Simulation summary

Task: estimate the DFT (PBEsol) result for cubic sodium tungstate.
Answer: volume 14 Å³ per atom
Measurements on Na2WO4 (Fd-3m) find a volume of 13.59 Å³/atom (298 K, diffraction).

Task: estimate the DFT (PBE) result for cubic Ba₂BiTaO₆ (uniaxial [001] strain of -2%).
Answer: volume 16 Å³ per atom